Simulation summary

compound	space group	experimental value	method	remark	calculated energy band gap [eV]
Mn2Mo3O8	P63mc	-	HSE06	-	2.62
Ba₂PtAs₃	Fmmm, no. 69	-	HSE06	-	0.00
NaBaNpCl₆	P-31c, no. 163	-	HSE06	-	3.84
AmIF	P4/nmm, no. 129	-	r²SCAN+rVV10	-	1.41
Tl₃PbCd₂F₉	P-3m1, no. 164	-	HSE06	-	4.41
CaIrF₆	Fm-3m, no. 225	-	HSE06	-	1.99
Ba₂SrSi₆O₁₂N₂	P-3, no. 147	-	HSE06	-	6.34
TmPtGa	Pnma, no. 62	-	r2SCAN	4f levels left out	0.00
CeNbO4Cl	C2/m	-	HSE06	-	2.74
BeAl2O4	Pnma	band gap = 9.0 eV (single crystal, 300 K, estimate from VUV reflection and luminescence excitation spectra)	HSE06	-	8.33
CuRuO₄	P2₁/c, no. 14	-	r²SCAN+U	-	0.00
FeRhPd₂	Pmmn, no. 59	-	r2SCAN	-	0.00
SrSn2As2	R-3m	-	HSE06	-	0.00
C₁₁H₁₉N₃O₃	P1, no. 1	-	HSE06	-	6.16
MgAl2TeO6	C2/c	-	r2SCAN	-	3.72
dicobalt nitride (Co₂N)	P-31m, no. 162	-	HSE06	-	0.00